1. Au3Hg2 intermetallic (space group C2/m, no. 12): PBEsol (remark: without LO-TO splitting) highest optical phonon frequency at Γ 142 cm^-1
2. KRbAu2 intermetallic (space group Fm-3m, no. 225), (001)-plane biaxial strain: -2.4%: LDA (remark: without LO-TO splitting) highest optical phonon frequency at Γ 124 cm^-1
3. rock-salt VC (space group Fm-3m): PBE (remark: without LO-TO splitting) highest optical phonon frequency at Γ 543 cm^-1
4. ZrPtS2Te2 (space group Cm, no. 8): PET-MAD-S 1.6 (machine-learned potential) (remark: without LO-TO splitting) highest optical phonon frequency at Γ 378 cm^-1
5. Co4HfZrSi4 (cobalt hafnium zirconium silicide) (space group C2/m, no. 12): SevenNet-0 (machine-learned potential) (remark: without LO-TO splitting) highest optical phonon frequency at Γ 461 cm^-1
6. ScNiSb (scandium nickel antimonide) (space group F-43m, no. 216), with the lattice vectors of LuNiSb: MACE-MPA-0 (machine-learned potential) (remark: without LO-TO splitting) highest optical phonon frequency at Γ 201 cm^-1
7. B2 RuAl, +1% biaxial strain in (111), no Poisson relaxation: PBE (remark: without LO-TO splitting) highest optical phonon frequency at Γ 307 cm^-1
8. FePt2Ni intermetallic (space group P4/mmm, no. 123): PET-OMat-S (machine-learned potential) (remark: without LO-TO splitting) highest optical phonon frequency at Γ 244 cm^-1
9. GaInAsSb (space group R3m): PBE (remark: without LO-TO splitting) highest optical phonon frequency at Γ 228 cm^-1
10. antiperovskite Sc3BIn (space group Pm-3m): PET-MAD-S 1.6 (machine-learned potential) (remark: without LO-TO splitting) highest optical phonon frequency at Γ 465 cm^-1
11. K2Ag2SeTe (space group P4mm, no. 99): PET-OMat-S (machine-learned potential) (remark: without LO-TO splitting) highest optical phonon frequency at Γ 130 cm^-1
12. BN (space group F-43m): CHGNet 0.3.0 (machine-learned potential) (remark: without LO-TO splitting) highest optical phonon frequency at Γ 767 cm^-1 [experiment: highest zone-centre phonon = 1054 cm⁻¹]
13. Fe2PtPd intermetallic (space group Pmm2, no. 25): PET-OMat-S (machine-learned potential) (remark: without LO-TO splitting) highest optical phonon frequency at Γ 239 cm^-1
14. Ag2CoAl intermetallic (space group P4/mmm, no. 123), at 4 GPa: PBEsol (remark: without LO-TO splitting) highest optical phonon frequency at Γ 288 cm^-1
15. Cs2SrSiO4 (space group P-3m1, no. 164): MACE-MPA-0 (machine-learned potential) (remark: without LO-TO splitting) highest optical phonon frequency at Γ 505 cm^-1
16. WMoTe4 (tungsten molybdenum telluride), 2D slab: r²SCAN (remark: without LO-TO splitting) highest optical phonon frequency at Γ 284 cm^-1
17. In2GaAlO6 (space group R3): PBE (remark: without LO-TO splitting) highest optical phonon frequency at Γ 631 cm^-1
18. CuAlS2 (copper aluminum sulfide) (space group R-3m, no. 166): PBEsol (remark: without LO-TO splitting) highest optical phonon frequency at Γ 482 cm^-1 [experiment: CuAlS2 (I-42d): highest zone-centre phonon = 446 cm⁻¹ (single crystal, 300 K, Raman scattering)]
19. PbGe3Si2N8 (space group C2): PET-MAD-S 1.6 (machine-learned potential) (remark: without LO-TO splitting) highest optical phonon frequency at Γ 950 cm^-1
20. SnSeTe, 2D slab, with the lattice vectors of MoSeTe: PBEsol (remark: without LO-TO splitting) highest optical phonon frequency at Γ 157 cm^-1
21. Ni2Al3 (space group P-3m1), on the lattice of Pt2Al3: EAM (force field) (remark: without LO-TO splitting) highest optical phonon frequency at Γ 309 cm^-1
22. MgZnO2 (magnesium zinc oxide) (space group R3m, no. 160), (10-10)-plane biaxial strain: -1%: PBE (remark: without LO-TO splitting) highest optical phonon frequency at Γ 536 cm^-1
23. SnGe3Se4 (space group Pm, no. 6): SevenNet-l3i5 (machine-learned potential) (remark: without LO-TO splitting) highest optical phonon frequency at Γ 164 cm^-1
24. anti-CdI2-type Ag2O, +4.5% biaxial strain in (0001), no Poisson relaxation: PET-MAD-S 1.6 (machine-learned potential) (remark: without LO-TO splitting) highest optical phonon frequency at Γ 260 cm^-1 [experiment: unstrained Ag2O (Pn-3m): highest zone-centre phonon = 540 cm⁻¹ (powder, 300 K, far-infrared absorption)]
25. NaBiO2 (space group P21/m): MACE-MPA-0 (machine-learned potential) (remark: without LO-TO splitting) highest optical phonon frequency at Γ 512 cm^-1
26. GaS (gallium sulfide), 2D slab: PET-OMat-S (machine-learned potential) (remark: without LO-TO splitting) highest optical phonon frequency at Γ 344 cm^-1
27. GaSe, sheet, +1% uniaxial strain along a shortest lattice vector, other dimensions held: PBE (remark: without LO-TO splitting) highest optical phonon frequency at Γ 292 cm^-1
28. GeInSbTe4 (space group I-4m2, no. 119): PET-OMat-S (machine-learned potential) (remark: without LO-TO splitting) highest optical phonon frequency at Γ 152 cm^-1
29. hcp Ag (space group P6_3/mmc, no. 194), -3.6% biaxial strain in (0001), no Poisson relaxation: EAM (force field) (remark: without LO-TO splitting) highest optical phonon frequency at Γ 194 cm^-1
30. Mo2SiGe3 (space group Amm2, no. 38): PET-OMat-S (machine-learned potential) (remark: without LO-TO splitting) highest optical phonon frequency at Γ 313 cm^-1
31. Al2NP (space group P3m1, no. 156), (0001)-plane biaxial strain: +1.2%: PBE (remark: without LO-TO splitting) highest optical phonon frequency at Γ 621 cm^-1
32. TaP (tantalum phosphide) (space group P6_3/mmc, no. 194): PBEsol (remark: without LO-TO splitting) highest optical phonon frequency at Γ 431 cm^-1 [experiment: TaP (I41md): highest zone-centre phonon = 411 cm⁻¹ (single crystal, Raman at room temperature)]